OsCo₄N₄ (P4̄3m, #215) by PET-OMat-S (machine-learned potential) => B_0 246 GPa
Pb₂Fe (Pnnm, #58), at the lattice parameters of FeSb₂ by GGA-PBEsol => mean NN distance 2.470 Å, mean bond length between the Pb site and its 3 nearest neighbours 2.497 Å
cubic barium stannate (Pm3̄m, #221), +1.2% (110) biaxial strain by rigid-ion Morse (force field) (remark: without LO-TO splitting) => highest Γ-point phonon frequency 662 cm⁻¹; vs expt.: BaSnO3 (cubic perovskite, Pm-3m): highest zone-centre phonon 723 cm⁻¹ (single crystal, LO3 mode, flux-grown, far-IR spectroscopy)
BiSbSe₃ (C2, #5) by GGA-PBE => ΔH_f -0.24 eV/atom
ZrSiO4 (Cmmm) by revPBE (remark: without LO-TO splitting) => highest Γ-point phonon frequency 808 cm⁻¹; vs expt.: ZrSiO4 (zircon, tetragonal, I41/amd): highest zone-centre phonon 1008 cm⁻¹ (Raman spectroscopy)
CuCo (Pmmn, #59) by RPBE => ΔH_f 0.13 eV/atom
AlScZnO₄ (Imma, #74) by r²SCAN => B_0 181 GPa
LuGa2AlO6 (R3), R3 order with 100% unlike pairs by SevenNet-l3i5 (machine-learned potential) => cell volume per atom 10.6 Å³/atom